In the lab, Mg1 O4 V2 (I41/amd) shows an ordered moment of 0.7 μB (for V, neutron diffraction). Calculations on Mg1 O4 V2 in I41/amd with hybrid DFT (HSE06) yield a density of states within about 0.4 eV of the Fermi energy of 0.001 states/eV per atom and a maximum site-projected spin moment of 1.636 μB.
With r2SCAN+SOC, we obtain for the neutral gold self-interstitial in Au1 La1 Y1 Zn1 in P4mm (32-site supercell) a density of states within about 0.4 eV of the Fermi energy of 0.737 states/eV per atom.
Calculations on Pt substituting for Si in FeSi2 in P4/mmm (25% Pt) with AM05 yield a density of states within about 0.4 eV of the Fermi energy of 0.799 states/eV per atom.
With r2SCAN+SOC, we obtain for Lu substituting for Y (16-fold site) in Y3Zn2Al7 in C2/m (1 in 9) a density of states within about 0.4 eV of the Fermi energy of 0.331 states/eV per atom.
Calculations on As2 Ga2 In5 Sb5 in R3m with DFT-LDA yield a density of states within about 0.4 eV of the Fermi energy of 0.073 states/eV per atom.
With DFT (PBEsol), we obtain for Si substituting for Se (next to 2 Cu and 2 Ge) in orthorhombic Cu2GeSe3 in Imm2 (1 in 15) (remark: doubtful: it relaxed to a cell whose proportions differ from the given one's by over 8%) a density of states within about 0.4 eV of the Fermi energy of 0.269 states/eV per atom.
With rVV10, we obtain for a substitutional indium impurity at the tin site (site 1 of 2) in Se8 Sn3 Zr1 in P2/m (sublattice concentration 1/9) a density of states within about 0.4 eV of the Fermi energy of 0.411 states/eV per atom.
Calculations on Ni3 Ta2 Zn1 in P63/mmc with hybrid DFT (HSE06) yield a density of states within about 0.4 eV of the Fermi energy of 0.743 states/eV per atom.
Calculations on SrPt2ZnIn in I-4m2 with DFT (PBEsol) yield a density of states within about 0.4 eV of the Fermi energy of 0.429 states/eV per atom.
With DFT (r2SCAN), we obtain for Ta2 V3 W1 in R-3m a density of states within about 0.4 eV of the Fermi energy of 0.708 states/eV per atom.
Calculations on a substitutional zinc impurity at the hafnium site in rocksalt hafnium mononitride in Fm-3m (sublattice concentration 1/16) with DFT (PBEsol) yield a density of states within about 0.4 eV of the Fermi energy of 0.280 states/eV per atom.
Calculations on neutral copper on the lanthanum site in As4 Cu3 La2 Pd1 in P-4m2 (30-site supercell) with DFT (r2SCAN) yield a density of states within about 0.4 eV of the Fermi energy of 0.347 states/eV per atom.
With DFT (r2SCAN), we obtain for a substitutional manganese impurity at the magnesium site in Ag3 Mg3 Pd2 in P-62m (sublattice concentration 1/9) a density of states within about 0.4 eV of the Fermi energy of 0.321 states/eV per atom, a spin polarization near E_F of -3.53 %, a net spin magnetization integrated over the cell of 4.494 μB and a maximum site-projected spin moment of 4.322 μB.
With DFT (PBEsol), we obtain for Br1 S12 Sc12 Te11 in Imm2 a density of states within about 0.4 eV of the Fermi energy of 0.342 states/eV per atom.
With hybrid DFT (HSE06), we obtain for TiW5Al2 in P-4m2 a density of states within about 0.4 eV of the Fermi energy of 0.378 states/eV per atom.
Calculations on a substitutional scandium impurity at the calcium site in Al4 Ca1 in I4/mmm (sublattice concentration 1/9) with AM05 yield a density of states within about 0.4 eV of the Fermi energy of 0.404 states/eV per atom.
Calculations on the neutral hydrogen interstitial in Ba1 Cu2 P2 in P4/nmm (30-site supercell) with hybrid DFT (HSE06) yield a density of states within about 0.4 eV of the Fermi energy of 0.242 states/eV per atom.
With hybrid DFT (HSE06), we obtain for a substitutional tungsten impurity at the palladium site in Pd1 Ta1 in P4/nmm (doped with 12.5% tungsten) a density of states within about 0.4 eV of the Fermi energy of 0.442 states/eV per atom.
Calculations on a neutral nickel vacancy in Nb1 Ni2 in I4/mmm (27-site supercell) with hybrid DFT (HSE06) yield a density of states within about 0.4 eV of the Fermi energy of 0.399 states/eV per atom.
Calculations on B2 Cu1 Rh5 Sc2 in P4/mbm with vdW-DF2 yield a density of states within about 0.4 eV of the Fermi energy of 0.494 states/eV per atom.
Calculations on a substitutional strontium impurity at the lanthanum site (site 1 of 2) in Ca1 Ir1 La2 in R3m (sublattice concentration 1/14) with hybrid DFT (HSE06) yield a density of states within about 0.4 eV of the Fermi energy of 0.759 states/eV per atom.
Calculations on C14 YbOs2 with DFT (r2SCAN) (remark: doubtful) yield a density of states within about 0.4 eV of the Fermi energy of 2.958 states/eV per atom.
Calculations on Mo4As3P in Pm with HSE12s (remark: doubtful: the average over energy may be far from the value at the Fermi level itself, and can even change the other way) yield a density of states within about 0.4 eV of the Fermi energy of 0.444 states/eV per atom.
Calculations on the neutral oxygen interstitial in B4 Hf1 Nb2 in Immm (35-site supercell) with rMS-RPBEl yield a density of states within about 0.4 eV of the Fermi energy of 0.192 states/eV per atom.